{"compound": "(11-20)-oriented Al5PAs4 surface", "space_group": "R3m", "system": "d_slab = 4.0 Å", "method": "GGA-PBEsol", "E_vac − E_VBM [eV]": 5.62}
{"compound": "(11-20)-oriented InBPSb surface", "space_group": "P3m1", "system": "d_slab = 7.8 Å", "method": "GGA-PBEsol", "E_vac − E_VBM [eV]": 4.75}
{"compound": "InAl2P2As", "space_group": "Imm2", "system": "(100) surface, 4.0 Å film", "method": "GGA-PBE", "E_vac − E_VBM [eV]": 5.85}
{"compound": "zinc-blende InSb", "space_group": "F-43m", "system": "(110) surface, 9.2 Å film", "method": "LAK", "E_vac − E_VBM [eV]": 4.74, "experiment": "ionisation energy = 4.84 eV (single crystal, (110) face, 1x1 surface)"}
{"compound": "As2Te3", "system": "V_Te⁰ center (site 2 of 2) in a sheet, calculated in a cell of 30 atoms", "method": "DFT-LDA", "E_vac − E_VBM [eV]": 5.00}
{"compound": "(11-20)-oriented AlBN2 surface", "space_group": "P3m1", "system": "d_slab = 5.7 Å", "method": "r2SCAN meta-GGA", "E_vac − E_VBM [eV]": 5.27}
{"compound": "BiSbS3", "space_group": "Cm", "system": "sheet, 2 layers", "method": "PBE+D4", "remark": "doubtful", "E_vac − E_VBM [eV]": 6.28}
{"compound": "HAlO2", "space_group": "Cmc2_1", "system": "freestanding sheet, layer count 1", "method": "PBE+D3(BJ)", "E_vac − E_VBM [eV]": 5.68}
{"compound": "BiSbTe3", "space_group": "R3m", "system": "freestanding sheet, layer count 1", "method": "HSE06@PBE", "remark": "doubtful", "E_vac − E_VBM [eV]": 5.29}
{"compound": "(100)-oriented Ga2AlAs3 surface", "space_group": "Imm2", "system": "d_slab = 10.1 Å", "method": "PBE+D3(BJ)", "E_vac − E_VBM [eV]": 4.99}
{"compound": "(010)-oriented Ga6PAs5 surface", "space_group": "Cm", "system": "d_slab = 12.1 Å", "method": "GGA-PBE", "E_vac − E_VBM [eV]": 4.94}
{"compound": "(100)-oriented MgZn2Te3 surface", "space_group": "Imm2", "system": "d_slab = 4.4 Å", "method": "GGA-PBEsol", "E_vac − E_VBM [eV]": 5.55}
{"compound": "Hf2SSe3", "space_group": "Pm", "system": "sheet, 1 layer", "method": "DFT-LDA", "E_vac − E_VBM [eV]": 5.85}
{"compound": "Hf4P2Se3SCl2", "system": "freestanding sheet", "method": "HSE06 hybrid DFT", "remark": "doubtful", "E_vac − E_VBM [eV]": 5.66}
{"compound": "LuAuSn", "system": "(110) thin film, ~7 Å thick, outermost Au replaced by Zn", "method": "DFT-LDA", "E_vac − E_VBM [eV]": 4.34}
{"compound": "(11-20)-oriented hexagonal ZnTe surface", "space_group": "P6_3mc", "system": "d_slab = 4.4 Å", "method": "WC", "E_vac − E_VBM [eV]": 5.68, "experiment": "ZnTe (phase not stated): ionisation energy = 5.76 eV (photothreshold)"}
{"compound": "CdZnTe2", "space_group": "R3m", "system": "(11-20) surface, 9.0 Å film", "method": "GGA-PBE", "E_vac − E_VBM [eV]": 5.30}
{"compound": "(11-20)-oriented MgZnSSe surface", "space_group": "P3m1", "system": "d_slab = 6.0 Å", "method": "revPBE+D3(BJ)", "E_vac − E_VBM [eV]": 6.00}
{"compound": "(100)-oriented NaLaCd4P4 surface", "space_group": "P2/m", "system": "d_slab = 21.0 Å", "method": "GGA-PBEsol", "E_vac − E_VBM [eV]": 4.32}
{"compound": "3R-MoS2", "system": "freestanding sheet, layer count 1", "method": "DFT-LDA", "E_vac − E_VBM [eV]": 6.17, "experiment": "MoS2 (2H monolayer, P63/mmc): ionisation energy = 6.02 eV (monolayer, UPS)"}
{"compound": "HfSeS", "system": "freestanding sheet", "method": "optB88-vdW", "E_vac − E_VBM [eV]": 6.05}
{"compound": "(010)-oriented Si2P2O surface", "space_group": "Cmc2_1", "system": "d_slab = 9.5 Å", "method": "GGA-PBE", "E_vac − E_VBM [eV]": 5.24}
{"compound": "SiO2", "system": "(001) thin film, ~9 Å thick, outermost O replaced by Te", "method": "HSEsol", "E_vac − E_VBM [eV]": 6.31}
{"compound": "(11-20)-oriented Si2GeSn surface", "space_group": "R3m", "system": "d_slab = 4.1 Å, hydrogen termination", "method": "GGA-PBE", "E_vac − E_VBM [eV]": 5.04}
{"compound": "SnBiSbTe4", "space_group": "R3m", "system": "sheet, 2 layers", "method": "r²SCAN+rVV10", "remark": "doubtful", "E_vac − E_VBM [eV]": 5.01}
{"compound": "(11-20)-oriented ZnSiAsSb surface", "space_group": "R3m", "system": "d_slab = 8.2 Å", "method": "GGA-PBE", "E_vac − E_VBM [eV]": 4.77}
{"compound": "(11-20)-oriented LiVO2 surface", "space_group": "R-3m", "system": "d_slab = 8.3 Å", "method": "r2SCAN meta-GGA", "E_vac − E_VBM [eV]": 3.08}
{"compound": "ZnSiN2", "space_group": "R3m", "system": "(11-20) surface, 9.1 Å film", "method": "PW91", "E_vac − E_VBM [eV]": 5.34}
{"compound": "HfNCl", "system": "freestanding sheet", "method": "GGA-PBEsol", "E_vac − E_VBM [eV]": 6.74}
{"compound": "Pb3Sn2S5", "space_group": "C2/m", "system": "(010) surface, 5.8 Å film", "method": "PBE0@PBE", "E_vac − E_VBM [eV]": 5.19}
{"compound": "CrSBr", "space_group": "Pmmn", "system": "freestanding sheet, layer count 1", "method": "rSCAN", "E_vac − E_VBM [eV]": 6.58}
{"compound": "GaAl2N3", "space_group": "Imm2", "system": "(010) surface, 14.1 Å film", "method": "HSE06@PBE", "E_vac − E_VBM [eV]": 6.56}